* CoRh (R-3m), (11-20) slab, film 7.8 angstroms in thickness: MACE-MPA-0 (machine-learned potential) surface energy 2.3 J/m2
* RuNi3Si8 (Pm-3m): GGA-PBE lattice constant a 5.492 Å, density 5.030 g/cm³, mean distance to the nearest neighbour 2.369 Å, mean distance from Ni to its 8 nearest neighbours 2.364 Å
* rock-salt PbTe (Fm-3m), (110) slab, film 7.0 angstroms in thickness: revPBE (remark: doubtful: it includes the strain energy of another functional's geometry) surface energy 0.3 J/m2
* ordered Si0.5Ge0.5 (R-3m): GGA-PBEsol (remark: doubtful: it includes the strain energy of another functional's geometry) formation energy 0.0 eV/atom
* ordered In0.5Al0.5P (P-4m2), neutral vacancy on the P sublattice (next to 4 Al), calculated in a cell of 32 atoms: rSCAN (remark: doubtful) computed widest gap near the Fermi level 0.743 eV [measured: In0.5Al0.5P (alloy, F-43m): smallest direct gap = 2.61 eV (film, 6e+17 carriers per cm³, p-type cladding layer in laser structure, photoreflectance)]
* Ta2TiN3 (I4/mmm), (001) slab, film 6.5 angstroms in thickness: r²SCAN density of states within about 0.2 eV of the Fermi level 0.600 states/eV per atom
* wurtzite BP (P63mc), (10-10) surface, 5.5 Å film: PBE+D3(BJ) computed smallest direct gap 1.664 eV [measured: BP (F-43m): smallest direct gap = 4.25 eV (film, photo- and electroreflectance)]
* ZnMg6O7 (R-3m), O-site N (site 3 of 4), 4.76% N doping: PBE+D3(BJ) net spin moment of the cell 1 μB, largest spin moment on one atom 0.577 μB